Task: estimate the optB88-vdW result for SrPd2BiP in #107.
Answer: density of states within about 0.2 eV of the Fermi level 0.439 states/eV per atom

Q: What does WC give for Hf3C2N (001) in #139 (13.7-Å-thick slab)?
A: The density of states within about 0.2 eV of the Fermi level is 0.163 states/eV per atom.

Q: What does DFT-PBEsol give for the (001) surface of rock-salt PbTe in Fm-3m (6.4 Å film)?
A: The ionization potential is 4.5 eV.
In the lab, PbTe (Fm-3m) shows an ionisation energy of 4.9 eV (photoemission threshold).

Q: What does DFT-PBEsol give for the (110) surface of TiWCr2C2 in P4mm (8.5 Å film) (remark: doubtful)?
A: The work function is 4.6 eV.

Q: What does DFT-PBE give for the (100) surface of Pd2GeSi in Pmn21 (5.1 Å film)?
A: The density of states within about 0.2 eV of the Fermi level is 0.369 states/eV per atom.

Task: estimate the DFT-PBE result for a neutral P-site vacancy in wurtzite gallium monophosphide (36-atom supercell).
Answer: mean outward shift of the defect site's first shell of neighbours -0.150 Å and largest shift of a host atom 0.202 Å

Task: estimate the r²SCAN+D3(BJ) result for a sheet of ThTe2I2 in C2/m (3 layers).
Answer: cleavage energy 0.2 J/m2

Q: What does PBE+D3 give for neutral C on the Ge site (site 1 of 2) in Ge2Si3C5 in #156 (40-atom cell, μi = μi(pure element)) (remark: doubtful: it includes the strain energy of another functional's geometry)?
A: The formation energy is 2.1 eV.

Q: What does HSE06@PBE give for SnSi4Ge5 in #119?
A: The theoretical widest gap near the Fermi level is 0.719 eV and the theoretical gap between filled and empty levels is 0.719 eV.

Task: estimate the DFT-PBE result for a Ga dopant on a Ge site (site 1 of 2) in HfSnGe2O8 in #82 (sublattice concentration 1/8).
Answer: net spin moment of the cell 1 μB and largest spin moment on one atom 0.092 μB

Task: estimate the HSE03 result for a Ga dopant on a Si site in willemite-II trisilicon tetranitride (sublattice concentration 1/12).
Answer: theoretical widest gap near the Fermi level 4.837 eV, theoretical gap between filled and empty levels 0.000 eV, net spin moment of the cell 0.991 μB and largest spin moment on one atom 0.082 μB
Experiment gives undoped Si3N4 (amorphous) a band gap of 5.0 eV (stoichiometric).

Task: estimate the GLLB-SC result for Zn4SiGe3N8 in #1.
Answer: hole mass (harmonic mean over directions) 0.591 m_e

Task: estimate the DFT (LDA) result for FeTi2S4 (110) in #12 (9.5-Å-thick slab) (remark: doubtful).
Answer: mean distance to the nearest neighbour 2.232 Å, distance between the film's outermost nuclei 8.767 Å and shortest distance between two atoms 2.117 Å

Task: estimate the DFT-HSE06 result for HgGeSe2 (100) in #31 (7.8-Å-thick slab).
Answer: theoretical smallest direct gap 0.814 eV

Q: What does HSE06@PBE give for elemental silicon-I (111) (12.6 Å thick hydrogen-passivated film)?
A: The ionization potential is 5.1 eV.

Q: What does optB86b-vdW give for a sheet of Bi2Se2Te?
A: The electron affinity is 5.0 eV.

Q: What does optB88-vdW give for Al4PAs2Sb (010) in #8 (10.2-Å-thick slab)?
A: The ionization potential is 5.3 eV.

Q: What does DFT-r2SCAN give for PtNiAl3 in #156?
A: The density of states within about 0.2 eV of the Fermi level is 0.193 states/eV per atom.

Task: estimate the DFT-PBE result for the (101) surface of NiIn2 in I4/mcm (8.4 Å film).
Answer: work function 4.2 eV

Q: What does DFT-r2SCAN give for gamma-aluminium hydride (remark: doubtful: it includes the strain energy of another functional's geometry)?
A: The formation energy is -0.1 eV/atom.
In the lab, it shows a formation enthalpy of -7.1 kJ/mol (powder, DSC).

Task: estimate the DFT-PBE result for a Bi dopant on a Hf site (site 2 of 2) in Hf2GeSiO8 in #82 (sublattice concentration 1/4) (remark: doubtful).
Answer: net spin moment of the cell 0.000 μB and largest spin moment on one atom 0.000 μB

Task: estimate the WC result for LiNbO3-type lithium metatantalate (11-20) (7.7-Å-thick slab) (remark: doubtful: it includes the strain energy of another functional's geometry).
Answer: surface energy 1.5 J/m2

Task: estimate the optB88-vdW result for GeBiSbTe4 in #160 (remark: without LO-TO splitting).
Answer: highest zone-center phonon 166 cm-1

Task: estimate the DFT-r2SCAN result for a Fe dopant on a Ta site in a sheet of tantalum disulphide (sublattice concentration 1/12) (remark: doubtful).
Answer: density of states within about 0.4 eV of the Fermi level 0.296 states/eV per atom